Computed values

PBE predicts that SSeTeZn3 (space group P3m1, trigonal) has a formation enthalpy of -0.6 eV/atom. LDA (VWN) predicts that a sheet of MnPS3 has a net magnetic moment μ of 0.4 μ_B/atom. PBE predicts that NaO6ScSn2 (space group C2/m, monoclinic) has a mh* (harmonic average over directions) of 2.610 m0. PET-OMAD-S (machine-learned potential) gives AgBiLi2 (space group P4/mmm, tetragonal) (33% unlike-species pairs, P4/mmm ordering) an energy relative to the Fm-3m ordering of 72.87 meV/atom. PBEsol predicts that Al2PSb (space group R3m) (at 2 GPa) has a computed bandgap of 0.4 eV. r2SCAN+SOC gives technetium trioxide (TcO3) (space group Pm-3m, cubic) a K0 of 236 GPa. SCAN predicts that NbO4V (space group Pc, monoclinic) (remark: doubtful: it includes the strain energy of another functional's geometry) has a formation enthalpy of -2.9 eV/atom. Experiment gives SiC (F-43m) a band gap of 2.3 eV. HSE03 predicts that 3C-silicon carbide (space group F-43m, cubic) has a computed bandgap of 2.0 eV. In experiments on unstrained PbCl2 (Pnma), the volume is 25.91 Å³/atom (diffraction). PBEsol predicts that cotunnite (lead(II) chloride) (space group Pnma, orthorhombic) (uniaxial strain ε = -1.6% along [100]) has a volume per atom of 25 Å³/atom. PBE+D3(BJ) gives Sb2AsPF (space group C2/m) (-2% biaxial strain in the (001) plane) a DOS near EF (about ±0.2 eV) of 0.159 states/eV per atom, an E_strained − E_unstrained of 4.950 meV/atom and a direction-averaged in-plane stress σip (positive for tension) of -1.831 GPa. SevenNet-l3i5 (machine-learned potential) predicts that C5Cr2Ta2Ti (space group I4/mmm, tetragonal) has a lowest zone-centre optic mode frequency (negative when imaginary) of 37.01 cm-1. PBE+D3(BJ) gives AlB3N3P (space group Pmm2, orthorhombic) (remark: without LO-TO splitting) a maximum zone-center phonon frequency (no LO-TO splitting) of 1280 cm-1. Experimentally, SiBr3 (C2/m) has a volume of 33.76 Å³/atom (173 K, diffraction). r2SCAN+D3(BJ) gives hexabromodisilane (SiBr3) (space group C2/m, monoclinic) a volume per atom of 34 Å³/atom. PBE gives GaN2Sc (space group R-3m, rhombohedral) (uniaxial strain ε = +1.5% along [0001]) a mh* (harmonic average over directions) of 0.592 m0, an E_strained − E_unstrained of 2.734 meV/atom and a σ (uniaxial, tension positive) of 5.614 GPa. PBE predicts that AgAl3Co (space group R3m, rhombohedral) (remark: doubtful) has an average distance from each atom to its closest neighbor of 2.650 Å and a length of lattice vector c of 32.91 Å. PBE gives Ir2RhNiAl4 (space group P4mm) (+1.5% biaxial strain in the (001) plane) a volume per atom of 13 Å³/atom. r2SCAN gives Cd4SeTe3 (space group Cm, monoclinic) ((100) in-plane biaxial strain of +1.2%) a volume per atom of 34 Å³/atom. vdW-DF2 predicts that Ir3O8Rh (space group P2/m, monoclinic) has a DOS near EF (about ±0.4 eV) of 0.556 states/eV per atom. LDA predicts that CdPbSSe (space group R3m) (on the lattice of CdHgSSe) (remark: doubtful: the gap is so narrow that the bands may be crossed or inverted) has a computed minimum direct band gap of 1.051 eV. PBE+D3 gives ClH2Na2P (space group Amm2, orthorhombic) (remark: doubtful: it includes the strain energy of another functional's geometry) a formation enthalpy of -0.6 eV/atom. PBEsol predicts that Li2Y (space group Fd-3m, cubic) has a D_calc of 2.476 g cm⁻³, an average distance from each atom to its closest neighbor of 3.066 Å, a cell parameter a of 8.201 Å and an Y-site bond length averaged over the 16 nearest neighbours of 3.438 Å. PET-OMat-S (machine-learned potential) predicts that Ga2NiSe4 (space group I-42m, tetragonal) has a formation enthalpy of -0.4 eV/atom. AM05 gives CaCu4Li (space group Cmmm, orthorhombic) (remark: without LO-TO splitting) a maximum zone-center phonon frequency (no LO-TO splitting) of 445 cm-1. PET-OMat-S (machine-learned potential) predicts that BST50 (BaSrTi2O6) (space group I4mm, tetragonal) ((100) in-plane biaxial strain of +2%) has an E_strained − E_unstrained of 7.074 meV/atom and a direction-averaged in-plane stress σip (positive for tension) of 4.213 GPa.